DFT results

With rev-vdW-DF2, we obtain for MoTe2 in P-6m2, No. 187 a mean atomic volume of 29.2 Å3/atom. Experiment gives MoTe2 (P63/mmc) a volume of 24.96 Å³/atom (diffraction).